Q: What does r²SCAN give for monoclinic Rb2PbGeBr6 (space group Pc)?
A: The volume is 37.1 Å³/atom.

Q: What does r²SCAN give for monoclinic K2BeSnSb2 (potassium beryllium tin antimonide) (space group Pm)?
A: The volume is 32.7 Å³/atom.

Q: What does r²SCAN give for Rb3TeF (space group Pm-3m)?
A: The volume is 33.7 Å³/atom.

Task: estimate the r²SCAN result for NbP (space group P63/mmc).
Answer: volume 16.0 Å³/atom

Q: What does r²SCAN give for cubic intermetallic HoAg2Ga (space group F-43m)?
A: The volume is 19.3 Å³/atom.

Task: estimate the r²SCAN result for ScHfTi2N4 (space group P63/mmc).
Answer: volume 10.4 Å³/atom

Q: What does r²SCAN give for tetragonal intermetallic Nb2Os (space group I4/mmm)?
A: The volume is 16.7 Å³/atom.

Task: estimate the r²SCAN result for orthorhombic intermetallic YbPdSn2 (space group Cmcm).
Answer: volume 22.6 Å³/atom
Experimentally, it has a volume of 22.63 Å³/atom (diffraction).

Q: What does r²SCAN give for vacancy-ordered double perovskite K2PtI6 (space group Fm-3m)?
A: The volume is 39.8 Å³/atom.
Measurements on K2PtI6 (P4/mnc) find a volume of 37.90 Å³/atom (diffraction).

Task: estimate the r²SCAN result for trigonal PdTe2 (palladium telluride) (space group P-3m1).
Answer: volume 25.1 Å³/atom
When it is measured, the volume is 23.90 Å³/atom (113 K, diffraction).

Q: What does r²SCAN give for orthorhombic Ba2AgO3 (barium silver oxide) (space group Immm)?
A: The volume is 18.2 Å³/atom.

Q: What does r²SCAN give for orthorhombic MoNiB2 (molybdenum nickel boride) (space group Pnma)?
A: The volume is 9.1 Å³/atom.

Q: What does r²SCAN give for tetragonal intermetallic Th2Pd2In (space group P4/mbm)?
A: The volume is 24.0 Å³/atom.

Task: estimate the r²SCAN result for hexagonal BaSi2 (barium silicide) (space group P63/mmc).
Answer: volume 25.3 Å³/atom
In the lab, BaSi2 (P-3m1) shows a volume of 25.20 Å³/atom (diffraction).

Task: estimate the PBE result for orthorhombic intermetallic SrMg2Ag (space group Cmcm).
Answer: volume 27.3 Å³/atom

Task: estimate the r²SCAN result for AlB2-type ZrB2.
Answer: volume 10.3 Å³/atom
In the lab, ZrB2 (P6/mmm) shows a volume of 10.18 Å³/atom (diffraction).

Q: What does r²SCAN give for Na3AsTe3 (space group R3m)?
A: The volume is 33.9 Å³/atom.

Q: What does r²SCAN give for LuPtP (space group P-6m2)?
A: The volume is 18.2 Å³/atom.

Task: estimate the HSE06 result for orthorhombic Si2As2Te (space group Imm2).
Answer: volume 25.1 Å³/atom

Task: estimate the r²SCAN result for orthorhombic LuCoNi3P2 (lutetium cobalt nickel phosphide) (space group Pmn21).
Answer: volume 12.4 Å³/atom

Task: estimate the r2SCAN+rVV10 result for BaHBr (space group P4/nmm).
Answer: volume 24.9 Å³/atom
When it is measured, the volume is 25.79 Å³/atom (diffraction).

Q: What does HSE06 give for Ba2HgWO6 (space group I-42m)?
A: The volume is 18.8 Å³/atom.

Task: estimate the PBEsol result for monoclinic Mg3Ir2H7 (magnesium iridium hydride) (space group C2/m).
Answer: volume 8.8 Å³/atom

Q: What does r²SCAN give for trigonal YGe2OBr3 (space group P-3m1)?
A: The volume is 26.5 Å³/atom.